DFT results

Formula; Space group; Case; Method; Remark; Result; experimental value
Sc3ZrO6; P2_1/m, no. 11; -; r2SCAN; -; "shear modulus μ 95 GPa; Young's modulus 246 GPa"; -
V2GeSiAs2; P-4m2, no. 115; (0 0 1)-oriented surface, slab: large; RPBE; -; "Ead of H using RPBE 0.08 eV; OH adsorption energy using the revised PBE functional of Hammer, Hansen and Nørskov 0.46 eV; difference in adsorption energy (H minus OH) calculated with the RPBE functional -0.39 eV"; -
FeNiP6; Pna2_1, no. 33; (0 1 1)-oriented surface, no spin; r2SCAN; may be polar; γ_surf 1.14 J/m²; -
Mo2Re3O2N8H5; P3m1, no. 156; -; r²SCAN+rVV10; -; V/N 9.1 Å³/atom; -
chalcopyrite MgSiAs2; I-42d; -; HSE06; -; calculated smallest direct band-gap energy Eg,dir 1.81 eV; band gap = 1.83 eV
Ni3Al2Te2; R-3m, no. 166; (0001)-oriented surface, no spin; PBEsol; -; γ_surf 0.11 J/m²; -
HgBeF4; Cmcm; -; r2SCAN; -; incompressibility 26 GPa; -
lutetium sesquiselenide; C2/m, no. 12; -; r²SCAN+D4; -; net magnetic moment μ 0.00 μB per atom; -
NaGdMg2Mo6O16; P3m1, no. 156; -; r²SCAN+U; -; "ρ 5.78 g/cm^3; energy relative to the most stable decomposition products 115 meV/atom"; -
HfZrPd2Au4; P2/c; (21-2) surface; r2SCAN; -; work function Φ 4.56 eV; -
YRu2; P63/mmc; (11-22) surface; r2SCAN; -; γ_surf 2.05 J/m²; -
NaCa3CeV3O13; P-1, no. 2; -; r²SCAN+U; -; incompressibility 76 GPa; -
AgCdF3; Pnma, no. 62; -; r2SCAN; -; incompressibility 77 GPa; -
Ni4B3; C2/c; slab: large; r2SCAN; −0.91 eV and −0.59 eV on other faces; E_ads(O) from r2SCAN -0.51 eV; -
Ba4As2Te; Cc; (11-1) surface; r²SCAN+rVV10; may be polar; γ_surf 0.72 J/m²; -
ScReO5; Pnma, no. 62; -; r2SCAN; -; net magnetic moment μ 0.00 μB per atom; -
HfB4O8; C2/c, no. 15; -; HSE06; -; V/N 8.1 Å³/atom; -
Lu6WO12; R-3, no. 148; -; HSE06; -; V/N 12.9 Å³/atom; -
Sr3GeO5; P4/ncc, no. 130; -; r2SCAN; -; incompressibility 54 GPa; -
Cu5AuGa2Al4O12; P2/m, no. 10; -; r2SCAN; -; energy relative to the most stable decomposition products 34 meV/atom; -
Zn2GaPN4; Pc, no. 7; -; r2SCAN; -; incompressibility 197 GPa; -
Pd2Pt4Au3; Immm, no. 71; (0 0 1)-oriented surface, slab: large; r2SCAN; -; "E_ads(O) from r2SCAN 2.55 eV; *OOH adsorption energy ΔE from r2SCAN 4.28 eV; r²SCAN adsorption energy difference ΔE_O − ΔE_OOH -1.73 eV"; -
CoGeSb; P2_1/c, no. 14; -; r2SCAN; -; "shear modulus μ 63 GPa; Young's modulus 158 GPa"; -
CsNaSr2Ru6As6; P4mm, no. 99; -; r²SCAN+rVV10; -; "shear modulus μ 21 GPa; Young's modulus 53 GPa"; -
CsScTe2; R-3m; -; r²SCAN+rVV10; -; incompressibility 34 GPa; -
SrScIr; P4/nmm, no. 129; -; r2SCAN; -; net magnetic moment μ 0.00 μB per atom; -
Hf4V2O13; C2/c, no. 15; -; r2SCAN; -; incompressibility 179 GPa; -
copper selenophosphate; I-42m, no. 121; -; HSEsol; -; calculated band gap 1.24 eV; Cu3PSe4 (Pmn21): band gap = 1.35 eV (optical band gap)
(CO2)2(SO3); C2, no. 5; (0 1 0)-oriented surface; r²SCAN+rVV10; -; γ_surf 0.14 J/m²; -
NiZnAs; F-43m, no. 216; -; revTPSS; -; V/N 14.6 Å³/atom; -
Cd2Zn2PSe2Br; P-3m1, no. 164; -; r²SCAN+rVV10; -; ΔEf -0.54 eV per atom; -
Hf3SiS8; C2/m, no. 12; -; an optimally tuned hybrid with spin-orbit coupling; -; calculated band gap 2.47 eV; -